{"formula": "TaAg2Cu3", "sg": "P4mm", "xc": "HSEsol+SOC", "volume [Å³/atom]": 14.3}
{"formula": "MgZnS2", "sg": "R3m", "xc": "TM", "volume [Å³/atom]": 20.8}
{"formula": "Sr3As2O8", "sg": "No. 166", "xc": "rev-vdW-DF2", "volume [Å³/atom]": 14.1}
{"formula": "CdBeSSe", "sg": "No. 31", "xc": "DFT-r2SCAN", "volume [Å³/atom]": 20.9}
{"formula": "ZnSe", "sg": "No. 160", "xc": "LC-ωPBE", "volume [Å³/atom]": 22.0, "measured": "ZnSe (F-43m): volume = 22.76 Å³/atom (diffraction)"}
{"formula": "LuNbN2", "sg": "P63/mmc", "xc": "DFT-HSE06", "volume [Å³/atom]": 11.6}
{"formula": "Ga2AlBAs4", "sg": "P-42m", "xc": "GFN1-xTB (tight binding)", "volume [Å³/atom]": 20.4}
{"formula": "Zr3Ag2PdAl3", "sg": "No. 189", "xc": "DFT-HSE06", "volume [Å³/atom]": 18.3}
{"formula": "W2TaB2", "sg": "No. 127", "xc": "DFT-HSE06", "volume [Å³/atom]": 11.8}
{"formula": "KLaO2", "sg": "P63/mmc", "xc": "r2SCAN+D3(BJ)-ATM", "volume [Å³/atom]": 18.5, "measured": "KLaO2 (R-3m): volume = 18.49 Å³/atom (diffraction)"}
{"formula": "Hg2Zn4S5Se", "sg": "R3m", "xc": "DFT-HSE06", "volume [Å³/atom]": 22.4}
{"formula": "Sn4Si3C", "sg": "No. 156", "xc": "DFT-HSE06", "volume [Å³/atom]": 24.2}
{"formula": "monoclinic wolframite-type CuWO4", "sg": "P2/c", "xc": "DFT-r2SCAN", "remark": "not the ground state", "volume [Å³/atom]": 10.9, "measured": "CuWO4 (P-1): volume = 11.02 Å³/atom (diffraction)"}
{"formula": "YAg2Si2", "sg": "No. 139", "xc": "DFT-HSE06", "volume [Å³/atom]": 18.4}
{"formula": "Sn3GeS8", "sg": "No. 1", "xc": "DFT-PBEsol", "volume [Å³/atom]": 26.6}
{"formula": "Ti2SbS", "sg": "No. 160", "xc": "DFT-HSE06", "volume [Å³/atom]": 17.4}
{"formula": "NbFe2In", "sg": "No. 225", "xc": "DFT-HSE06", "volume [Å³/atom]": 14.0}
{"formula": "LaLuCu2O2Te2", "sg": "No. 99", "xc": "B1WC", "volume [Å³/atom]": 18.7}
{"formula": "RuCoPbO6", "sg": "No. 149", "case": "8 GPa", "xc": "DFT (LDA)", "remark": "doubtful", "volume [Å³/atom]": 10.7}
{"formula": "ScNiCuAl", "sg": "No. 216", "xc": "SCAN", "volume [Å³/atom]": 13.9}
{"formula": "Pd2NiAl3", "sg": "P4/mmm", "xc": "PET-OMat-S (machine-learned potential)", "volume [Å³/atom]": 13.7}
{"formula": "BaMgS2", "sg": "No. 59", "xc": "DFT-PBEsol", "volume [Å³/atom]": 24.7}
{"formula": "Bi2VSbO8", "sg": "No. 82", "case": "10 GPa", "xc": "mBEEF", "volume [Å³/atom]": 12.5}
{"formula": "MnCuF6", "sg": "No. 148", "xc": "CHGNet 0.3.0 (machine-learned potential)", "remark": "not the ground state", "volume [Å³/atom]": 12.4}
{"formula": "AuCdGaTe3", "sg": "No. 1", "xc": "DFT-PBEsol", "remark": "doubtful: it relaxed to a cell whose proportions differ from the given one's by over 8%", "volume [Å³/atom]": 31.1}
{"formula": "Ge4Si3C", "sg": "No. 6", "case": "biaxial ε∥ = -1.2%, (100) plane", "xc": "PET-OMat-S (machine-learned potential)", "volume [Å³/atom]": 18.7}
{"formula": "Nb2Te", "sg": "No. 129", "xc": "optB88-vdW", "volume [Å³/atom]": 22.6}
{"formula": "Pt2Cu5Ni", "sg": "No. 139", "case": "biaxial ε∥ = +2%, (100) plane", "xc": "EAM (force field)", "volume [Å³/atom]": 12.0}
{"formula": "In2Ge2Te7", "sg": "No. 227", "xc": "TM", "volume [Å³/atom]": 30.7}
{"formula": "Zn4SSe3", "sg": "No. 121", "xc": "PET-MAD-S 1.6+D3(BJ) (machine-learned potential)", "volume [Å³/atom]": 21.5}
{"formula": "LiIrS2", "sg": "No. 164", "xc": "r2SCAN+D3(BJ)-ATM", "volume [Å³/atom]": 15.6}
{"formula": "cubic BaOsO3", "case": "8 GPa", "xc": "r2SCAN+SOC", "volume [Å³/atom]": 12.5}